First-principles data

With Boltzmann equation in r2SCAN+rVV10, we obtain for Al5As3Se3 (Pmm2) a Wigner coherence term as a fraction of the total lattice thermal conductivity at room temperature (r2SCAN, Boltzmann transport) of 0.57 %, a ratio of maximum to minimum directional lattice thermal conductivity at room temperature from the Boltzmann transport equation with the r2SCAN functional of 2.44, a 300 K lattice thermal conductivity (LTC) in the lowest-κ direction from r2SCAN Boltzmann transport calculations of 9.78 W/m·K, an average relative linewidth ⟨Γ/ω⟩ at room temperature from the r2SCAN phonon Boltzmann equation of 0.48 % and an average κ_lat (r2SCAN+vdW, 300 K) of 15.6 W/m·K.
With Boltzmann equation in r2SCAN, we obtain for chalcopyrite MgSnAs2 (I-42d) a Wigner coherence term as a fraction of the total lattice thermal conductivity at room temperature (r2SCAN, Boltzmann transport) of 0.81 %, a ratio of maximum to minimum directional lattice thermal conductivity at room temperature from the Boltzmann transport equation with the r2SCAN functional of 1.05, a 300 K lattice thermal conductivity (LTC) in the lowest-κ direction from r2SCAN Boltzmann transport calculations of 13.71 W/m·K, an average relative linewidth ⟨Γ/ω⟩ at room temperature from the r2SCAN phonon Boltzmann equation of 0.70 % and a κ_l,avg (300 K, phonon BTE, r2SCAN) of 13.95 W/m·K.
Calculations on SiAsS (P-1) with Boltzmann equation in r2SCAN+rVV10 yield a Wigner coherence term as a fraction of the total lattice thermal conductivity at room temperature (r2SCAN, Boltzmann transport) of 0.62 %, a ratio of maximum to minimum directional lattice thermal conductivity at room temperature from the Boltzmann transport equation with the r2SCAN functional of 13.76, a 300 K lattice thermal conductivity (LTC) in the lowest-κ direction from r2SCAN Boltzmann transport calculations of 1.43 W/m·K, an average relative linewidth ⟨Γ/ω⟩ at room temperature from the r2SCAN phonon Boltzmann equation of 0.88 % and a κ_l,avg (300 K, phonon BTE, r2SCAN) of 9.46 W/m·K.
Calculations on K2HgSnSe4 (I-42m) with Boltzmann equation in r2SCAN yield a Wigner coherence term as a fraction of the total lattice thermal conductivity at room temperature (r2SCAN, Boltzmann transport) of 16.95 %, a ratio of maximum to minimum directional lattice thermal conductivity at room temperature from the Boltzmann transport equation with the r2SCAN functional of 2.59, a 300 K lattice thermal conductivity (LTC) in the lowest-κ direction from r2SCAN Boltzmann transport calculations of 0.44 W/m·K, an average relative linewidth ⟨Γ/ω⟩ at room temperature from the r2SCAN phonon Boltzmann equation of 6.74 % and a κ_l,avg (300 K, phonon BTE, r2SCAN) of 0.68 W/m·K.
With Boltzmann equation in r2SCAN+rVV10, we obtain for Ba2GeSe (Cmcm) a Wigner coherence term as a fraction of the total lattice thermal conductivity at room temperature (r2SCAN, Boltzmann transport) of 2.20 % and an average relative linewidth ⟨Γ/ω⟩ at room temperature from the r2SCAN phonon Boltzmann equation of 1.43 %.
With Boltzmann equation in r2SCAN, we obtain for AgZn2InTe4 (I-42m) a Wigner coherence term as a fraction of the total lattice thermal conductivity at room temperature (r2SCAN, Boltzmann transport) of 2.26 %, a ratio of maximum to minimum directional lattice thermal conductivity at room temperature from the Boltzmann transport equation with the r2SCAN functional of 1.07, a 300 K lattice thermal conductivity (LTC) in the lowest-κ direction from r2SCAN Boltzmann transport calculations of 3.63 W/m·K, a r2SCAN average phonon linewidth-to-frequency ratio at room temperature of 1.7 % and a κ_l,avg (300 K, phonon BTE, r2SCAN) of 3.79 W/m·K.
With Boltzmann equation in r2SCAN, we obtain for ThB2O5 (C2/c) a Wigner coherence term as a fraction of the total lattice thermal conductivity at room temperature (r2SCAN, Boltzmann transport) of 19.29 %, a ratio of maximum to minimum directional lattice thermal conductivity at room temperature from the Boltzmann transport equation with the r2SCAN functional of 1.54, a 300 K lattice thermal conductivity (LTC) in the lowest-κ direction from r2SCAN Boltzmann transport calculations of 1.88 W/m·K, a r2SCAN average phonon linewidth-to-frequency ratio at room temperature of 5.8 % and a directionally averaged lattice contribution to the thermal conductivity at room temperature (DFT, r2SCAN) of 2.3 W/m·K.
Calculations on beta-HfMo2O8 (C2/c) with Boltzmann equation in r2SCAN+rVV10 yield a Wigner coherence term as a fraction of the total lattice thermal conductivity at room temperature (r2SCAN, Boltzmann transport) of 15.93 %, a ratio of maximum to minimum directional lattice thermal conductivity at room temperature from the Boltzmann transport equation with the r2SCAN functional of 1.56, a 300 K lattice thermal conductivity (LTC) in the lowest-κ direction from r2SCAN Boltzmann transport calculations of 2.02 W/m·K, an average relative linewidth ⟨Γ/ω⟩ at room temperature from the r2SCAN phonon Boltzmann equation of 2.51 % and an average κ_lat (r2SCAN+vdW, 300 K) of 2.55 W/m·K.
Calculations on Gd2HgS4 (Fd-3m) with Boltzmann equation in r2SCAN yield a Wigner coherence term as a fraction of the total lattice thermal conductivity at room temperature (r2SCAN, Boltzmann transport) of 14.42 % and an average relative linewidth ⟨Γ/ω⟩ at room temperature from the r2SCAN phonon Boltzmann equation of 3.92 %.
With Boltzmann equation in r2SCAN, we obtain for Cu2Ga2Te3S (C2) a Wigner coherence term as a fraction of the total lattice thermal conductivity at room temperature (r2SCAN, Boltzmann transport) of 0.93 %, a ratio of maximum to minimum directional lattice thermal conductivity at room temperature from the Boltzmann transport equation with the r2SCAN functional of 1.08, a 300 K lattice thermal conductivity (LTC) in the lowest-κ direction from r2SCAN Boltzmann transport calculations of 6.92 W/m·K, an average relative linewidth ⟨Γ/ω⟩ at room temperature from the r2SCAN phonon Boltzmann equation of 1.51 % and a κ_l,avg (300 K, phonon BTE, r2SCAN) of 7.13 W/m·K.
With Boltzmann equation in r2SCAN+rVV10, we obtain for Mg4Te3Se (P-4m2) a Wigner coherence term as a fraction of the total lattice thermal conductivity at room temperature (r2SCAN, Boltzmann transport) of 1.00 %, a ratio of maximum to minimum directional lattice thermal conductivity at room temperature from the Boltzmann transport equation with the r2SCAN functional of 1.23, a 300 K lattice thermal conductivity (LTC) in the lowest-κ direction from r2SCAN Boltzmann transport calculations of 8.67 W/m·K, an average relative linewidth ⟨Γ/ω⟩ at room temperature from the r2SCAN phonon Boltzmann equation of 0.80 % and an average κ_lat (r2SCAN+vdW, 300 K) of 10.02 W/m·K.
Calculations on CsPd2O3 (R-3m) with Boltzmann equation in r2SCAN yield a Wigner coherence term as a fraction of the total lattice thermal conductivity at room temperature (r2SCAN, Boltzmann transport) of 3.90 %, a ratio of maximum to minimum directional lattice thermal conductivity at room temperature from the Boltzmann transport equation with the r2SCAN functional of 4.62, a 300 K lattice thermal conductivity (LTC) in the lowest-κ direction from r2SCAN Boltzmann transport calculations of 1.88 W/m·K, an average relative linewidth ⟨Γ/ω⟩ at room temperature from the r2SCAN phonon Boltzmann equation of 1.19 % and a directionally averaged lattice contribution to the thermal conductivity at room temperature (DFT, r2SCAN) of 6.41 W/m·K.
Calculations on wolframite InNbO4 with Boltzmann equation in r2SCAN+rVV10 yield a Wigner coherence term as a fraction of the total lattice thermal conductivity at room temperature (r2SCAN, Boltzmann transport) of 3.66 %, a ratio of maximum to minimum directional lattice thermal conductivity at room temperature from the Boltzmann transport equation with the r2SCAN functional of 1.77, a 300 K lattice thermal conductivity (LTC) in the lowest-κ direction from r2SCAN Boltzmann transport calculations of 7.33 W/m·K, an average relative linewidth ⟨Γ/ω⟩ at room temperature from the r2SCAN phonon Boltzmann equation of 1.66 %, a κ_l,avg (300 K, phonon BTE, r2SCAN) of 10.39 W/m·K and an orientationally averaged lattice contribution to the thermal conductivity for a crystallite size of 20 nm at room temperature (vdW-corrected r2SCAN) of 4.31 W/m·K.
Calculations on Sb2TeCl (R-3m) with Boltzmann equation in r2SCAN+rVV10 yield a Wigner coherence term as a fraction of the total lattice thermal conductivity at room temperature (r2SCAN, Boltzmann transport) of 8.32 %, a ratio of maximum to minimum directional lattice thermal conductivity at room temperature from the Boltzmann transport equation with the r2SCAN functional of 5.52, a 300 K lattice thermal conductivity (LTC) in the lowest-κ direction from r2SCAN Boltzmann transport calculations of 0.42 W/m·K, an average relative linewidth ⟨Γ/ω⟩ at room temperature from the r2SCAN phonon Boltzmann equation of 4.45 % and an average κ_lat (r2SCAN+vdW, 300 K) of 1.7 W/m·K.
Calculations on LiCa3Si2N5 (C2/c) with Boltzmann equation in r2SCAN yield a Wigner coherence term as a fraction of the total lattice thermal conductivity at room temperature (r2SCAN, Boltzmann transport) of 59.11 % and an average relative linewidth ⟨Γ/ω⟩ at room temperature from the r2SCAN phonon Boltzmann equation of 7.42 %.
With Boltzmann equation in r2SCAN, we obtain for SrAl2O4 (P2_1) a Wigner coherence term as a fraction of the total lattice thermal conductivity at room temperature (r2SCAN, Boltzmann transport) of 20.46 %, a ratio of maximum to minimum directional lattice thermal conductivity at room temperature from the Boltzmann transport equation with the r2SCAN functional of 1.15, a lowest directional κ_L at room temperature (r2SCAN) of 2.51 W/m·K, an average relative linewidth ⟨Γ/ω⟩ at room temperature from the r2SCAN phonon Boltzmann equation of 2.25 % and a κ_l,avg (300 K, phonon BTE, r2SCAN) of 2.73 W/m·K.
Calculations on Cu2MgGeTe4 (I-42m) with Boltzmann equation in r2SCAN yield a Wigner coherence term as a fraction of the total lattice thermal conductivity at room temperature (r2SCAN, Boltzmann transport) of 1.29 %, a ratio of maximum to minimum directional lattice thermal conductivity at room temperature from the Boltzmann transport equation with the r2SCAN functional of 1.23, a lowest directional κ_L at room temperature (r2SCAN) of 5.51 W/m·K, an average relative linewidth ⟨Γ/ω⟩ at room temperature from the r2SCAN phonon Boltzmann equation of 1.40 % and a κ_l,avg (300 K, phonon BTE, r2SCAN) of 6.38 W/m·K.
Calculations on AgIn2SbTe2 (I-4m2) with Boltzmann equation in r2SCAN+rVV10 yield a Wigner coherence term as a fraction of the total lattice thermal conductivity at room temperature (r2SCAN, Boltzmann transport) of 3.79 %, a ratio of maximum to minimum directional lattice thermal conductivity at room temperature from the Boltzmann transport equation with the r2SCAN functional of 1.61, a 300 K lattice thermal conductivity (LTC) in the lowest-κ direction from r2SCAN Boltzmann transport calculations of 1.55 W/m·K, an average relative linewidth ⟨Γ/ω⟩ at room temperature from the r2SCAN phonon Boltzmann equation of 3.63 % and a κ_l,avg (300 K, phonon BTE, r2SCAN) of 2.19 W/m·K.
With Boltzmann equation in r2SCAN, we obtain for MgAl10O16 (R3m) a Wigner coherence term as a fraction of the total lattice thermal conductivity at room temperature (r2SCAN, Boltzmann transport) of 6.02 %, a ratio of maximum to minimum directional lattice thermal conductivity at room temperature from the Boltzmann transport equation with the r2SCAN functional of 1.03, a 300 K lattice thermal conductivity (LTC) in the lowest-κ direction from r2SCAN Boltzmann transport calculations of 25.18 W/m·K, an average relative linewidth ⟨Γ/ω⟩ at room temperature from the r2SCAN phonon Boltzmann equation of 0.81 % and a directionally averaged lattice contribution to the thermal conductivity at room temperature (DFT, r2SCAN) of 25.8 W/m·K.
With Boltzmann equation in r2SCAN, we obtain for Ba5Al6O14 (Cmc2_1) a Wigner coherence term as a fraction of the total lattice thermal conductivity at room temperature (r2SCAN, Boltzmann transport) of 17.51 %, a κ_L,max/κ_L,min (r2SCAN, 300 K) of 1.39, a lowest directional κ_L at room temperature (r2SCAN) of 2.51 W/m·K, a r2SCAN average phonon linewidth-to-frequency ratio at room temperature of 1.7 % and a κ_l,avg (300 K, phonon BTE, r2SCAN) of 2.99 W/m·K.
With Boltzmann equation in r2SCAN, we obtain for Mg2SnGeN4 (Pmn21) a Wigner coherence term as a fraction of the total lattice thermal conductivity at room temperature (r2SCAN, Boltzmann transport) of 0.33 %, a ratio of maximum to minimum directional lattice thermal conductivity at room temperature from the Boltzmann transport equation with the r2SCAN functional of 1.40, a 300 K lattice thermal conductivity (LTC) in the lowest-κ direction from r2SCAN Boltzmann transport calculations of 42.19 W/m·K, an average relative linewidth ⟨Γ/ω⟩ at room temperature from the r2SCAN phonon Boltzmann equation of 0.39 % and a κ_l,avg (300 K, phonon BTE, r2SCAN) of 51.97 W/m·K.
With Boltzmann equation in r2SCAN+rVV10, we obtain for wurtzite CdSe (P6_3mc) a Wigner coherence term as a fraction of the total lattice thermal conductivity at room temperature (r2SCAN, Boltzmann transport) of 1.17 %, a ratio of maximum to minimum directional lattice thermal conductivity at room temperature from the Boltzmann transport equation with the r2SCAN functional of 1.12, a 300 K lattice thermal conductivity (LTC) in the lowest-κ direction from r2SCAN Boltzmann transport calculations of 5.11 W/m·K, an average relative linewidth ⟨Γ/ω⟩ at room temperature from the r2SCAN phonon Boltzmann equation of 2.71 % and a κ_l,avg (300 K, phonon BTE, r2SCAN) of 5.32 W/m·K. Measurements on CdSe (P63mc) find a thermal conductivity of 0.09 W/(cm K) (wurtzite, 300 K).
Calculations on Ba4ZrO6 (R-3c) with Boltzmann equation in r2SCAN yield a Wigner coherence term as a fraction of the total lattice thermal conductivity at room temperature (r2SCAN, Boltzmann transport) of 19.03 %, a ratio of maximum to minimum directional lattice thermal conductivity at room temperature from the Boltzmann transport equation with the r2SCAN functional of 1.53, a lowest directional κ_L at room temperature (r2SCAN) of 1.76 W/m·K, an average relative linewidth ⟨Γ/ω⟩ at room temperature from the r2SCAN phonon Boltzmann equation of 3.30 % and a κ_l,avg (300 K, phonon BTE, r2SCAN) of 2.07 W/m·K.
Calculations on NaInW2O8 (P2/c) with Boltzmann equation in r2SCAN yield a Wigner coherence term as a fraction of the total lattice thermal conductivity at room temperature (r2SCAN, Boltzmann transport) of 10.65 %, a ratio of maximum to minimum directional lattice thermal conductivity at room temperature from the Boltzmann transport equation with the r2SCAN functional of 2.98, a 300 K lattice thermal conductivity (LTC) in the lowest-κ direction from r2SCAN Boltzmann transport calculations of 1.83 W/m·K, an average relative linewidth ⟨Γ/ω⟩ at room temperature from the r2SCAN phonon Boltzmann equation of 1.93 % and a directionally averaged lattice contribution to the thermal conductivity at room temperature (DFT, r2SCAN) of 3.32 W/m·K.
With Boltzmann equation in r2SCAN+rVV10, we obtain for tetragonal TlInTe2 (I4/mcm) a Wigner coherence term as a fraction of the total lattice thermal conductivity at room temperature (r2SCAN, Boltzmann transport) of 11.00 %, a ratio of maximum to minimum directional lattice thermal conductivity at room temperature from the Boltzmann transport equation with the r2SCAN functional of 3.22, a 300 K lattice thermal conductivity (LTC) in the lowest-κ direction from r2SCAN Boltzmann transport calculations of 0.31 W/m·K, an average relative linewidth ⟨Γ/ω⟩ at room temperature from the r2SCAN phonon Boltzmann equation of 5.90 % and a κ_l,avg (300 K, phonon BTE, r2SCAN) of 0.54 W/m·K. Experiment gives it a thermal conductivity of 0.5 W/(m K) (295 K).
Calculations on Y2Te2Se (P-3m1) with Boltzmann equation in r2SCAN+rVV10 yield a Wigner coherence term as a fraction of the total lattice thermal conductivity at room temperature (r2SCAN, Boltzmann transport) of 2.00 %, a ratio of maximum to minimum directional lattice thermal conductivity at room temperature from the Boltzmann transport equation with the r2SCAN functional of 5.28, a 300 K lattice thermal conductivity (LTC) in the lowest-κ direction from r2SCAN Boltzmann transport calculations of 0.69 W/m·K, an average relative linewidth ⟨Γ/ω⟩ at room temperature from the r2SCAN phonon Boltzmann equation of 1.80 % and an average κ_lat (r2SCAN+vdW, 300 K) of 2.67 W/m·K.
Calculations on LuPtF7 (P2_1/c) with Boltzmann equation in r2SCAN yield a Wigner coherence term as a fraction of the total lattice thermal conductivity at room temperature (r2SCAN, Boltzmann transport) of 19.09 %, a ratio of maximum to minimum directional lattice thermal conductivity at room temperature from the Boltzmann transport equation with the r2SCAN functional of 1.13, a 300 K lattice thermal conductivity (LTC) in the lowest-κ direction from r2SCAN Boltzmann transport calculations of 2.19 W/m·K, an average relative linewidth ⟨Γ/ω⟩ at room temperature from the r2SCAN phonon Boltzmann equation of 2.58 % and a directionally averaged lattice contribution to the thermal conductivity at room temperature (DFT, r2SCAN) of 2.34 W/m·K.
With Boltzmann equation in r2SCAN+rVV10, we obtain for CdAlSbTe (R3m) a Wigner coherence term as a fraction of the total lattice thermal conductivity at room temperature (r2SCAN, Boltzmann transport) of 0.47 %, a maximum-to-minimum directional phonon thermal conductivity ratio at room temperature from vdW-corrected r²SCAN of 1.39, a lattice thermal conductivity along the least conductive direction at room temperature (dispersion-corrected r2SCAN) of 6.56 W/m·K, an average frequency-normalised phonon broadening at room temperature from r2SCAN including dispersion interactions of 1.0 % and a κ_l,avg (300 K, phonon BTE, r2SCAN) of 8.26 W/m·K.
Calculations on LiGaSe2 (I-42d) with Boltzmann equation in r2SCAN+rVV10 yield a Wigner coherence term as a fraction of the total lattice thermal conductivity at room temperature (r2SCAN, Boltzmann transport) of 1.24 %, a ratio of maximum to minimum directional lattice thermal conductivity at room temperature from the Boltzmann transport equation with the r2SCAN functional of 1.47, a 300 K lattice thermal conductivity (LTC) in the lowest-κ direction from r2SCAN Boltzmann transport calculations of 8.93 W/m·K, an average relative linewidth ⟨Γ/ω⟩ at room temperature from the r2SCAN phonon Boltzmann equation of 0.89 % and a κ_l,avg (300 K, phonon BTE, r2SCAN) of 10.34 W/m·K.
Calculations on Mg3Ga2Se6 (R3) with Boltzmann equation in r2SCAN yield a Wigner coherence term as a fraction of the total lattice thermal conductivity at room temperature (r2SCAN, Boltzmann transport) of 2.25 %, a ratio of maximum to minimum directional lattice thermal conductivity at room temperature from the Boltzmann transport equation with the r2SCAN functional of 1.06, a 300 K lattice thermal conductivity (LTC) in the lowest-κ direction from r2SCAN Boltzmann transport calculations of 4.38 W/m·K, a r2SCAN average phonon linewidth-to-frequency ratio at room temperature of 1.3 % and a directionally averaged lattice contribution to the thermal conductivity at room temperature (DFT, r2SCAN) of 4.47 W/m·K.
With Boltzmann equation in r2SCAN, we obtain for TlMn2S4 (P2/m) a Wigner coherence term as a fraction of the total lattice thermal conductivity at room temperature (r2SCAN, Boltzmann transport) of 16.65 % and an average relative linewidth ⟨Γ/ω⟩ at room temperature from the r2SCAN phonon Boltzmann equation of 6.44 %.
With Boltzmann equation in r2SCAN+rVV10, we obtain for β-CdP2 (P4_32_12) a Wigner coherence term as a fraction of the total lattice thermal conductivity at room temperature (r2SCAN, Boltzmann transport) of 1.09 %, a ratio of maximum to minimum directional lattice thermal conductivity at room temperature from the Boltzmann transport equation with the r2SCAN functional of 1.17, a 300 K lattice thermal conductivity (LTC) in the lowest-κ direction from r2SCAN Boltzmann transport calculations of 7.22 W/m·K, an average relative linewidth ⟨Γ/ω⟩ at room temperature from the r2SCAN phonon Boltzmann equation of 1.08 % and a κ_l,avg (300 K, phonon BTE, r2SCAN) of 8.03 W/m·K. In the lab, CdP2 (P43212) shows a thermal conductivity of 15 W/(m K) (single crystal, 300 K).